crystal	space group	case	theory	calculated Eg [eV]	experimental value
barium lanthanum tantalum oxide Ba2LaTaO6	C2/m, No. 12	(001) biaxial strain, ε = +1%	HSE06@PBE	5.4	-
wurtzite MgTe	-	(10-10) biaxial strain, ε = +4.5%	HSE06	2.7	unstrained MgTe (β, wurtzite, P63mc): band gap 3.49 eV (direct)
CsRbSn2Br6	P4/mmm	-	HSE06@PBE	0.9	-
TiTa2Nb2N5	R3m	at 4 GPa	r²SCAN	0.0	-
rutile HfO2	P4_2/mnm, No. 136	-	HSE06@PBE	5.8	HfO2 (monoclinic, P21/c): band gap 5.7 eV
barium titanium molybdenum oxide Ba2TiMoO6	I4/mmm, No. 139	lattice fixed to that of Sr2TiMoO6	LDA	0.0	-
ZrHf3O8	P2/m	-	HSE03	5.1	-
ordered Zn0.25Cd0.75O	P-43m, No. 215	under uniaxial strain of +2.25% in the [001] direction, other dimensions fixed	PBEsol+D3	0.0	unstrained Zn0.25Cd0.75O (alloy, Fm-3m): optical gap 2.8 eV
Sn4Se3S	Pm-3m	-	LDA	0.0	Sn4Se3S (alloy, Pnma): band gap 0.99 eV (77 K)
cesium niobium oxide Cs3NbO8	I-42m, No. 121	lattice fixed to that of Rb3NbO8	HSE06@PBE	5.2	-
ZnCd3Se4	P-43m	-	AM05	0.6	-
CdSeO3	Pnma	+1.6% biaxial strain in the (010) plane	PBEsol	3.2	-